DFT results

crystal & space group & system & functional & result & measured \\
\hline
TiPtNi2Si4 & Pm, monoclinic & - & DFT (PBEsol) & theoretical density 7.224 g cm⁻³; average nearest-neighbor distance ⟨dNN⟩ 2.322 Å; cell parameter a 5.308 Å; b-axis lattice constant 3.534 Å; lattice parameter c 5.792 Å; lattice parameter β (conventional cell) 90.85 ° & - \\
GeSi2O6 & C2 & - & DFT (LDA) & atomic volume 11.8 A^3/atom & - \\
AlCu & R-3m, rhombohedral & - & DFT (PBEsol) & cell parameter a 2.748 Å; lattice parameter c 12.21 Å; theoretical density 5.644 g cm⁻³; average nearest-neighbor distance ⟨dNN⟩ 2.581 Å; shortest bond length from Al to its first coordination sphere 2.581 Å; longest Al–neighbour distance in the first coordination sphere 2.748 Å & AlCu (body-centered orthorhombic): density = 5.13 g/cm³ \\
zinc-blende ZnS & F-43m, cubic & -2.4% (001) biaxial strain & DFT (PBE) & theoretical density 4.096 g cm⁻³; average nearest-neighbor distance ⟨dNN⟩ 2.342 Å; shortest bond length from Zn to its first coordination sphere 2.342 Å; longest Zn–neighbour distance in the first coordination sphere 2.342 Å; ε⊥ (normal to the (001) plane) 2.757 % & unstrained ZnS (zinc blende, F-43m): density = 4.1 g/cm³ (average for mineral) \\
4H-Ge & P63/mmc & started as P63/mmc & DFT (PBE) & bulk modulus B0 59 GPa & Ge (phase not stated): bulk modulus = 77 GPa (powder, from equation-of-state fit, energy-dispersive X-ray diffraction) \\
ilmenite-type LiNbO3 & R-3, rhombohedral & +2.4% (0001) biaxial strain & DFT (PBEsol) & atomic volume 11.5 A^3/atom & unstrained LiNbO3 (R-3): volume = 11.26 Å³/atom (diffraction) \\
In2GaAlN4 & Cm, monoclinic & +0.75% axial strain in the [100] direction & DFT (PBE) & me* 0.10 mₑ & - \\
CdZnS2 & P3m1, trigonal & -1% axial strain in the [0001] direction & AM05 & strain energy 0.669 meV atom⁻¹; longitudinal stress in uniaxial tension (+) or compression (−) -0.926 GPa & - \\